## TiMo2AlCo8 [P3m1]
SevenNet-l3i5 (machine-learned potential) results
remark: without LO-TO splitting
highest zone-center phonon: 403 cm-1

## B1 RbI
revPBE results
remark: without LO-TO splitting
highest zone-center phonon: 53 cm-1
experiment: RbI (Fm-3m): highest zone-centre phonon 76 cm⁻¹ (film, far-infrared transmission)

## rocksalt BaO
DFT (LDA) results
remark: doubtful; without LO-TO splitting
highest zone-center phonon: 110 cm-1
experiment: highest zone-centre phonon 146 cm⁻¹ (infrared TO mode)

## Li2Zn [P6/mmm]
PET-OMat-S (machine-learned potential) results
remark: without LO-TO splitting
highest zone-center phonon: 390 cm-1

## GaS [R-3m]
PBE+D3(BJ) results
remark: without LO-TO splitting
highest zone-center phonon: 368 cm-1
experiment: GaS (3R rhombohedral R-3m): highest zone-centre phonon 362 cm⁻¹ (film, Raman)

## cinnabar (HgS), (10-10) in-plane biaxial strain of -0.75%
PBE+D3(BJ) results
remark: without LO-TO splitting
highest zone-center phonon: 321 cm-1
experiment: unstrained HgS (P3121): highest zone-centre phonon 342 cm⁻¹ (Raman and infrared spectroscopy)

## In3GaTe4 [I-42m]
DFT (r2SCAN) results
remark: without LO-TO splitting
highest zone-center phonon: 205 cm-1

## Cd2ZnTe3 [Imm2], uniaxial [001] strain of +1.5%
DFT (PBE) results
remark: without LO-TO splitting
highest zone-center phonon: 193 cm-1

## Na3SbS4 [I-43m]
DFT (PBEsol) results
remark: without LO-TO splitting
highest zone-center phonon: 370 cm-1

## NiAg [R-3m]
SevenNet-l3i5 (machine-learned potential) results
remark: without LO-TO splitting
highest zone-center phonon: 228 cm-1

## CdCl2-type CoCl2, uniaxial [11-20] strain of +1.6%
vdW-DF-cx results
remark: without LO-TO splitting
highest zone-center phonon: 277 cm-1

## alpha-Ge
RPBE results
remark: without LO-TO splitting
highest zone-center phonon: 267 cm-1
experiment: highest zone-centre phonon 300.7 cm⁻¹ (diamond, single crystal, 298 K, Raman scattering)

## C2GeSi5 [Cm]
DFT (PBE) results
remark: without LO-TO splitting
highest zone-center phonon: 676 cm-1

## Sr2ScBiO6 [P4/mmm]
SevenNet-l3i5+D3(BJ) (machine-learned potential) results
remark: without LO-TO splitting
highest zone-center phonon: 658 cm-1

## HfSeTe, two-dimensional structure, isotropic in-plane strain of +2.4%
PET-OMat-S (machine-learned potential) results
remark: without LO-TO splitting
highest zone-center phonon: 190 cm-1

## ZnSnCl6, two-dimensional structure, in the ZnGeCl6 lattice
DFT (PBEsol) results
remark: without LO-TO splitting
highest zone-center phonon: 335 cm-1

## Nb6CN2 [P312]
PET-MAD-S 1.6 (machine-learned potential) results
remark: without LO-TO splitting
highest zone-center phonon: 578 cm-1

## GaInPSb [Pmm2], (001) in-plane biaxial strain of +1%
DFT (PBE) results
remark: without LO-TO splitting
highest zone-center phonon: 284 cm-1

## CoNiAl2 [P4/mmm], at 3 GPa
DFT (PBEsol) results
remark: without LO-TO splitting
highest zone-center phonon: 395 cm-1

## HfNiSi2 [Pmn21]
PET-OMat-S (machine-learned potential) results
remark: without LO-TO splitting
highest zone-center phonon: 398 cm-1

## ZrSiO4 [P2/c]
DFT (PBE) results
remark: without LO-TO splitting
highest zone-center phonon: 890 cm-1
experiment: ZrSiO4 (zircon, tetragonal, I41/amd): highest zone-centre phonon 1008 cm⁻¹ (Raman spectroscopy)

## CsSnI2Br [P4/mmm], (001) in-plane biaxial strain of +1.6%
revPBE results
remark: without LO-TO splitting
highest zone-center phonon: 36 cm-1

## GaAlNP [P3m1], (0001) in-plane biaxial strain of -2%
PET-OMat-S+D3(BJ) (machine-learned potential) results
remark: without LO-TO splitting
highest zone-center phonon: 681 cm-1

## CsCdI2Br [Pmmm]
PBEsol+D3 results
remark: without LO-TO splitting
highest zone-center phonon: 166 cm-1